When ordered Mg<sub>0.5</sub>Zn<sub>0.5</sub>Pt<sub>3</sub> (space group Fm-3m) is calculated with HISS, the calculated band gap E<sub>g</sub> is 0.00 eV.
When intermetallic Sr<sub>3</sub>Ir<sub>7</sub>Cu<sub>2</sub> (space group R-3m) (at 2.5 GPa) is calculated with PBEsol (remark: doubtful), the DOS within ~0.4 eV of E<sub>F</sub> is 0.965 states/eV per atom.
When HgCd<sub>2</sub>SSe<sub>2</sub> (space group Cm) is calculated with TASK, the average electron effective mass is 0.12 m_e.
When elemental tin (Sn) (space group C2/m) is calculated with PET-OMat-S (machine-learned potential), the cell volume per atom is 39.8 Å^3/atom. As measured, Sn (I41/amd) has a volume of 27.05 Å³/atom (diffraction).